First-principles data

Crystal; Space group; Functional; ν (Hill average); Polycrystalline P-wave velocity [km s⁻¹]; Polycrystalline shear wave velocity [km s⁻¹]; Elastic Debye temperature θD [K]; observed
Nb3Sb; Pm-3n; PBEsol; 0.294; 5.753; 3.105; 394.0; Debye temperature 345 K (by calorimetry)